DFT results

Formula	Space group	System	Theory	Remark	Result	experiment
IrRu3	#221	-	GGA-PBEsol	-	N(E) within ~0.2 eV of EF 0.914 states/eV per atom; mean Fermi velocity ⟨vF⟩ 6.676 10⁵ m/s	-
manganese telluride	#194	+2.25% [11-20]/[0001] shear strain	GGA-PBE	doubtful	N(E) within ~0.2 eV of EF 0.207 states/eV per atom	-
CoCu2S4Si	#121	P = 10 GPa	GGA-PBEsol	-	unit-cell parameter a 4.962 Å; lattice parameter c 10.05 Å; density ρ 4.592 g/cm^3; average nearest-neighbor distance 2.141 Å; minimum first-shell distance around Cu 2.181 Å; distance from copper to the furthest atom in its first coordination sphere 2.181 Å	CoCu2S4Si (I-42m) at ambient pressure: a = 5.269, c = 10.336 Å (295 K, powder XRD); CoCu2S4Si (tetragonal, I-42m) at ambient pressure: density 3.96 g/cm³ (calculated from X-ray cell)
AlMg	#10	+0.5% uniaxial deformation along [001]	MEAM (force field)	-	V/N 19.9 Å3/atom	-